- Bi2Ge2PoTe4 in No. 156: r2SCAN+D4 density 7.34 g/cm^3
- Pd2SbSe3 in No. 4: r²SCAN formation energy per atom -0.34 eV per atom
- Mn2CuGa in P4/nmm, compare: mixture: PBEsol PBEsol equilibrium volume 12.03 Å³/atom, formation energy calculated with the PBEsol functional -0.025 eV per atom, largest atomic magnetic moment calculated with the PBEsol functional 2.74 μB
- Y2Pt3Zn in R-3m: r²SCAN formation energy per atom -1.09 eV per atom
- Ba5IrGe2 in No. 69: r²SCAN cell volume per atom 35.9 Å³/atom
- TlAuS in No. 63: r2SCAN+rVV10 density 9.21 g/cm^3, atomisation energy per atom 3.35 eV per atom
- TlCd2Se3 in No. 1: r2SCAN+rVV10 density 6.26 g/cm^3, energy above the lowest-energy combination of other phases 72 meV per atom, atomisation energy per atom 2.72 eV per atom
- vacancy-ordered double perovskite Cs2SnCl6 in No. 225: HSE06 theoretical E_gap 3.78 eV; vs experimental value: optical gap = 4.53 eV (powder, diffuse reflectance)
- Sc2CoCuGa2 in No. 11: PBE G-modulus 34.4 GPa, E 93 GPa
- Lu13Ni2Al4 in Immm, no spin: r²SCAN density 8.81 g/cm^3, atomisation energy per atom 4.34 eV per atom, total density of states (TDOS) at EF 0.911 per eV per atom
- TiOBr in Pmmn: r2SCAN+DMFT on the frontier bands at 600 K instantaneous local moment √⟨m_z²⟩ from DMFT for the frontier bands 1 μB
- SrCuMn2O6 in C2/m: PBE largest atom-resolved magnetic moment 2.37 μB, magnetic polarization J 0.00 T, min(E_non-FM) − EFM -21 meV per magnetic atom
- KPbVO4 in No. 40: r²SCAN total magnetic moment per atom 0.00 μ_B/atom
- Cs2Co2O5 in No. 36: r2SCAN+U cell volume per atom 19.6 Å³/atom
- MnCr2O5 in C2/c: r2SCAN+U largest atom-resolved magnetic moment 2.56 μB, magnetic polarization J 0.00 T, min(E_non-FM) − EFM -9 meV per magnetic atom
- Tl2BiInS4 in C2/c: HSE06 theoretical E_gap 1.34 eV
- RbBaPS4 in No. 62: r2SCAN+rVV10 total magnetic moment per atom 0.00 μ_B/atom
- Y2TeSeS in No. 160: r2SCAN+rVV10 total magnetic moment per atom 0.00 μ_B/atom
- Ra2BaCl6 in No. 164: r2SCAN0 theoretical minimum direct energy gap 7.67 eV, density 4.29 g/cm^3, energy above the lowest-energy combination of other phases 2 meV per atom
- Ba2BiO in I4/mcm: PBE density 6.11 g/cm^3, atomisation energy per atom 4.14 eV per atom, total density of states (TDOS) at EF 0.15 per eV per atom
- SrFeReN4 in No. 112: r²SCAN density 6.07 g/cm^3, energy above the lowest-energy combination of other phases 173 meV per atom, atomisation energy per atom 5.10 eV per atom
- K2NiVCl6 in I4/m: r2SCAN+rVV10 density 2.97 g/cm^3, energy above the lowest-energy combination of other phases 34 meV per atom, atomisation energy per atom 3.73 eV per atom
- Cs4K2Ni2O7 in No. 2: r2SCAN+rVV10 total magnetic moment per atom 0.00 μ_B/atom
- AgMnBr4 in No. 43: r2SCAN+U cell volume per atom 28.0 Å³/atom